crystal & symmetry & case & expt. & method & remark & calculated E$_{g}$ (direct) [eV] \\
\hline
Au$_{2}$S & Pn-3m, cubic & +1% biaxial strain in the (001) plane & - & PBEsol+D3 & - & 1.789 \\
OsAl$_{2}$ & I4/mmm, tetragonal & -0.5% biaxial strain in the (110) plane & - & HSE06@PBE & - & 2.019 \\
Li$_{2}$CN$_{2}$ & I4/mmm, tetragonal & +3.6% shear strain between [100] and [001] & - & DFT-PBEsol & - & 3.651 \\
ScInN$_{2}$ & R3m, rhombohedral & +0.75% uniaxial strain along [11-20] & - & DFT-r2SCAN & - & 1.719 \\
Ba$_{2}$NBr & R-3m, rhombohedral & on the lattice of Ba2NCl & - & HSE06@PBE & - & 1.854 \\
zinc-blende ZnO & - & +4.5% biaxial strain in the (111) plane & unstrained ZnO (zinc blende, F-43m): band gap 3.27 eV & HSE06@PBE & - & 2.172 \\
B$_{3}$N$_{2}$P & I-4m2, tetragonal & +2% biaxial strain in the (100) plane & - & HSE06@PBE & - & 2.386 \\
InAl2SbAs2 & I-4m2 & - & - & DFT-HSE06 & - & 1.455 \\
clausthalite (PbSe) & - & at 2 GPa & PbSe (rocksalt, Fm-3m) at ambient pressure: smallest direct gap 0.29 eV (300 K, direct) & B3PW91 & - & 1.004 \\
cuprite Cu$_{2}$O & - & +1.5% uniaxial strain along [001], other dimensions held & unstrained Cu2O (Pn-3m): band gap 2.2 eV (0 K) & GW (G₀W₀@PBEsol) & - & 1.314 \\
zinc-blende CdSe & F-43m, cubic & +1% biaxial strain in the (001) plane & unstrained CdSe (sphalerite, F-43m): band gap 1.7 eV (300 K, direct) & HSEsol & - & 1.377 \\
MgSiO3 & R-3c & - & MgSiO3 (enstatite, Pbca): band gap 8.8 eV (300 K, normal-incidence specular reflectance) & HSE06@PBE & - & 5.623 \\
NaYSe$_{2}$ & R-3m, rhombohedral & - & - & DFT-PBEsol & - & 2.675 \\
ilmenite-type ZnSiO$_{3}$ & - & - & - & HSE06@PBE & - & 6.027 \\
In$_{2}$AlN$_{3}$ & I-4m2, tetragonal & - & - & rSCAN & - & 0.882 \\
diamond (C) & - & -1.6% biaxial strain in the (001) plane & C (Fd-3m): smallest direct gap 7.06 eV (extrapolated to 0 K, by spectroscopic ellipsometry, on type IIa diamond, or 7.14 eV by another analysis of the spectra) & DFT-PBE & - & 5.511 \\
AlBAs$_{2}$ & P-4m2, tetragonal & +2% biaxial strain in the (001) plane & - & HSE06@PBE & - & 1.359 \\
wurtzite BP & P6$_{3}$mc, hexagonal & at 2 GPa & BP (F-43m): smallest direct gap 4.25 eV (film, photo- and electroreflectance) & HSE06@PBE & - & 3.599 \\
LiF & Fm-3m, cubic & at 20 GPa & LiF (Fm-3m) at ambient pressure: band gap 14.2 eV (single crystal, direct) & GW (G₀W₀@PBE) & - & 15.66 \\
zinc-blende BN & - & +2.4% uniaxial strain along [001] & BN (hexagonal (h-BN), P63/mmc): smallest direct gap 6.45 eV (film, doped, 300 K, photocurrent excitation spectroscopy) & GW (G₀W₀@PBE) & - & 10.81 \\
Ge$_{2}$Si & I4$_{1}$/amd, tetragonal & +1% biaxial strain in the (001) plane & - & HSE06@PBE & doubtful: a single step from semilocal orbitals may not be sound here & 0.805 \\
GeSi3 & P3m1 & - & - & SCAN & - & 1.017 \\
B$_{2}$NP & P-4m2, tetragonal & +1% uniaxial strain along [001] & - & HSE06@PBE & - & 1.409 \\
Pb$_{2}$SnS$_{3}$ & I4/mmm, tetragonal & - & - & revPBE & doubtful: the gap is so narrow that the bands may be crossed or inverted & 0.056 \\